According to DFT-r2SCAN, LaNi2Ga [R-3m] (remark: without LO-TO splitting) has a highest zone-center phonon of 245 cm⁻¹.
According to DFT-r2SCAN, Sr<sub>2</sub>CaInN [#123] (remark: without LO-TO splitting) has a highest zone-center phonon of 264 cm⁻¹.
According to PET-MAD-S 1.6 (machine-learned potential), AuGaTe2 [I-42d] (remark: without LO-TO splitting) has a highest zone-center phonon of 197 cm⁻¹.
According to HISS, SrMgAu<sub>2</sub>Sn [#119] (remark: without LO-TO splitting) has a highest zone-center phonon of 217 cm⁻¹.
At the MACE-MPA-0 (machine-learned potential) level, NbTi3C4 [Pmmm] (remark: without LO-TO splitting) shows a highest zone-center phonon of 692 cm⁻¹.
At the DFT-PBEsol level, Ag<sub>2</sub>Pt<sub>5</sub> [#139] (on the lattice of Ag2Ru5) (remark: without LO-TO splitting) shows a highest zone-center phonon of 231 cm⁻¹.
According to DFT-r2SCAN, CdZn3O4 [P-4m2] (-0.5% uniaxial strain along [001]) (remark: without LO-TO splitting) has a highest zone-center phonon of 537 cm⁻¹.
At the DFT-r2SCAN level, CdGa<sub>4</sub>Bi<sub>4</sub>Te [#160] (+1.5% biaxial strain in the (11-20) plane) (remark: without LO-TO splitting) shows a highest zone-center phonon of 185 cm⁻¹.
According to PET-MAD-S 1.6 (machine-learned potential), Au<sub>3</sub>AsSe<sub>4</sub> [#215] (remark: without LO-TO splitting) has a highest zone-center phonon of 138 cm⁻¹.
According to DFT-HSE06, Ti<sub>4</sub>IrAu [#123] (remark: without LO-TO splitting) has a highest zone-center phonon of 365 cm⁻¹.
At the DFT-r2SCAN level, Cu2CdSiSTe2Se [Cm] (remark: without LO-TO splitting) shows a highest zone-center phonon of 435 cm⁻¹.
According to PET-OMAD-S+D3(BJ) (machine-learned potential), MgCd4Te5 [I-4] (remark: without LO-TO splitting) has a highest zone-center phonon of 257 cm⁻¹.
According to PET-OMat-S (machine-learned potential), K<sub>2</sub>MgZnSTe<sub>2</sub> [#8] (remark: without LO-TO splitting) has a highest zone-center phonon of 368 cm⁻¹.
According to MACE-MPA-0 (machine-learned potential), MnNiPtAl [#216] (remark: without LO-TO splitting) has a highest zone-center phonon of 285 cm⁻¹.
At the GFN1-xTB (tight binding) level, InGa<sub>4</sub>As<sub>5</sub> [#119] (remark: without LO-TO splitting) shows a highest zone-center phonon of 254 cm⁻¹.
According to PET-MAD-S 1.6 (machine-learned potential), Zr<sub>3</sub>C<sub>2</sub> [#164] (+1.5% biaxial strain in the (11-20) plane, other dimensions held) (remark: without LO-TO splitting) has a highest zone-center phonon of 563 cm⁻¹.
According to DFT-r2SCAN, K<sub>2</sub>ScInI<sub>4</sub>Br<sub>2</sub> [#2] (on the lattice of Rb2ScInI4Br2) (remark: without LO-TO splitting) has a highest zone-center phonon of 236 cm⁻¹.
At the DFT-PBEsol level, Au<sub>2</sub>In [#139] (remark: without LO-TO splitting) shows a highest zone-center phonon of 151 cm⁻¹.
According to DFT (LDA), Cu<sub>2</sub>CdSnTe<sub>4</sub> [#121] (+2.25% uniaxial strain along [100]) (remark: without LO-TO splitting) has a highest zone-center phonon of 187 cm⁻¹. As measured, unstrained Cu2CdSnTe4 (I-42m) has a highest zone-centre phonon of 196 cm⁻¹ (powder, Raman).
At the DFT-HSE06 level, CMo<sub>2</sub> [#164] (remark: without LO-TO splitting) shows a highest zone-center phonon of 631 cm⁻¹.
According to DFT-PBEsol, Li<sub>2</sub>AlH<sub>5</sub> [#123] (remark: without LO-TO splitting) has a highest zone-center phonon of 2300 cm⁻¹.
At the DFT-PBEsol level, CdLaLuSiO<sub>6</sub> [#146] (remark: without LO-TO splitting) shows a highest zone-center phonon of 709 cm⁻¹.
At the DFT-r2SCAN level, Ti<sub>2</sub>Ni<sub>3</sub> [#12] (on the lattice of Ti2Au3) (remark: without LO-TO splitting) shows a highest zone-center phonon of 179 cm⁻¹.
According to DFT-HSE06, Pd2CuIn [I4/mmm] (remark: without LO-TO splitting) has a highest zone-center phonon of 196 cm⁻¹.
At the DFT-PBEsol level, InGa3P4 [Pm] (at 3 GPa) (remark: without LO-TO splitting) shows a highest zone-center phonon of 397 cm⁻¹.
According to DFT-r2SCAN, TaNbMo<sub>6</sub> [#123] (+2% biaxial strain in the (100) plane, other dimensions held) (remark: without LO-TO splitting) has a highest zone-center phonon of 242 cm⁻¹.
According to DFT-r2SCAN, Ca<sub>2</sub>HfVSb<sub>4</sub> [#10] (remark: without LO-TO splitting) has a highest zone-center phonon of 204 cm⁻¹.
At the PET-OMat-S (machine-learned potential) level, YZn<sub>2</sub>Ge [#38] (remark: without LO-TO splitting) shows a highest zone-center phonon of 216 cm⁻¹.
At the PET-OMAD-S (machine-learned potential) level, Ba<sub>2</sub>AuAs [#166] (remark: without LO-TO splitting) shows a highest zone-center phonon of 128 cm⁻¹.
At the SevenNet-0 (machine-learned potential) level, SrO [#136] (on the lattice of BaO) (remark: without LO-TO splitting) shows a highest zone-center phonon of 323 cm⁻¹. As measured, unstrained SrO (Fm-3m) has a highest zone-centre phonon of 227 cm⁻¹ (infrared dielectric response).
At the vdW-DF2 level, Heusler MnNi<sub>2</sub>Al (remark: without LO-TO splitting) shows a highest zone-center phonon of 275 cm⁻¹.
According to SG4, Ga<sub>2</sub>Al<sub>2</sub>P<sub>3</sub>Sb [#5] (remark: without LO-TO splitting) has a highest zone-center phonon of 435 cm⁻¹.